Computed values

Within r²SCAN, Ca<sub>2</sub>BN<sub>2</sub>F (space group Pnma, #62) (remark: without LO-TO splitting) is found to have a highest optical phonon frequency at Γ of 1827 1/cm.

Ti<sub>11</sub>Se<sub>4</sub> (space group C2/m, #12) was studied in r²SCAN (remark: without LO-TO splitting), where its highest optical phonon frequency at Γ equals 318 1/cm.

EuFe<sub>2</sub>As<sub>2</sub> (space group I4/mmm, #139) was studied in r²SCAN (remark: without LO-TO splitting), where its highest optical phonon frequency at Γ equals 275 1/cm. In the lab, EuFe2As2 (I4/mmm) shows a highest zone-centre phonon of 263.4 cm⁻¹ (infrared reflectivity).

Within r2SCAN+rVV10, TcCl3 (space group R-3m) (remark: without LO-TO splitting) is found to have a highest optical phonon frequency at Γ of 394 1/cm.